Within PBE, Ce3B2N4 (space group Immm) is found to have a mass density of 7.16 g/cm^3, an E_compound − E_competing phases of -14 meV/atom, an atomization energy per atom of 6.56 eV/atom and a total density of states (TDOS) at E_F of 1.02 per eV per atom. Experiment gives it a density of 6.86 g/cm³ (orthorhombic, single crystal, calculated from X-ray cell). Within HSE06 with 10% exact exchange, FeTh2S5 (iron thorium sulfide) (space group C2/c) (share: 10) is found to have an energy gap E_g from HSE06 with a mixing parameter of 10% of 1.33 eV. K8Ni2Mo3O16 (potassium nickel molybdenum oxide) (space group P1) was studied in r²SCAN+U, where its enthalpy of formation equals -1.90 eV/atom. disilyl telluride (space group P-1) was studied in r²SCAN+rVV10, where its mass density equals 2.28 g/cm^3, its E_compound − E_competing phases equals 6 meV/atom and its atomization energy per atom equals 2.92 eV/atom. Within r²SCAN+rVV10, Cs3Fe2Br9 (space group P63/mmc) is found to have a largest local moment of 3.89 μB, a μ_0M of 0.00 T and an E(lowest non-FM order) − E(FM) of -8 meV per magnetic atom. Within r²SCAN, BaZnGe (barium zinc germanide) (space group P63/mmc) is found to have a magnetic moment per atom of 0.00 μB per atom. K4Hf3Sn2S10 (potassium hafnium tin sulfide) (space group P-1) was studied in HSE06, where its computed band gap equals 1.60 eV. rubidium hexafluorozirconate (space group P-3m1) was studied in r²SCAN0, where its enthalpy of formation equals -3.76 eV/atom. Within HSE06, La2Mn2SiO7 (space group P-421m) is found to have a magnetic moment per atom of 0.00 μB per atom. Within r²SCAN, full-Heusler Co2VSi is found to have a magnetic moment per atom of 0.75 μB per atom. calcium oxide (space group I4/mcm) was studied in r²SCAN, where its average volume per atom equals 18.4 Å³ per atom. As measured, CaO (Fm-3m) has a volume of 13.91 Å³/atom (diffraction). Within QSGW with the vertex, Sc2CF2 (space group R-3m) is found to have a vertex-corrected QSGW band gap of 2.26 eV and a vertex-corrected QSGW direct band gap of 2.69 eV. intermetallic Mn5FeAl2 (space group P-4m2) was studied in r²SCAN+rVV10, where its enthalpy of formation equals -0.16 eV/atom. Within HSE06, NaTlCl2 (sodium thallium chloride) (space group R-3m) is found to have a computed minimum vertical gap between the valence and conduction bands of 4.56 eV. PbLuO2Cl (space group P21/m) was studied in r²SCAN, where its magnetic moment per atom equals 0.00 μB per atom. Within PBE, Rb2ThF6 (space group P-62m) is found to have a mass density of 5.26 g/cm^3, an E_compound − E_competing phases of -64 meV/atom and an atomization energy per atom of 5.22 eV/atom. K2HgSnSe4 (potassium mercury tin selenide) (space group I-42m) was studied in r²SCAN+rVV10, where its shear modulus μ equals 15 GPa and its Young's modulus equals 38 GPa. Sc4(SO3)(SO4)5 (space group P1) was studied in r²SCAN, where its computed minimum vertical gap between the valence and conduction bands equals 4.08 eV. Within r²SCAN, Rb2Hg2MnS4 (rubidium mercury manganese sulfide) (space group C2/c) is found to have a largest local moment of 4.04 μB, a μ_0M of 0.00 T and an E(lowest non-FM order) − E(FM) of -214 meV per magnetic atom. LiScGe2O6 (space group R3) was studied in r²SCAN, where its mass density equals 4.87 g/cm^3 and its atomization energy per atom equals 5.46 eV/atom. Within PBEsol, K3YbV2O8 (potassium ytterbium vanadium oxide) (space group P-3m1) is found to have a Hubbard-I promotion energy of an f electron into empty conduction states of 6.6 eV. Within r²SCAN, V3N (vanadium nitride) (space group I-42m) is found to have an average volume per atom of 10.5 Å³ per atom. KRh2SiP (space group Pnma) was studied in r²SCAN+rVV10, where its enthalpy of formation equals -0.71 eV/atom. Within r²SCAN+U, delafossite silver chromite is found to have a mass density of 6.62 g/cm^3. Experimentally, AgCrO2 (R-3m) has a density of 6.63 g/cm³ (delafossite type).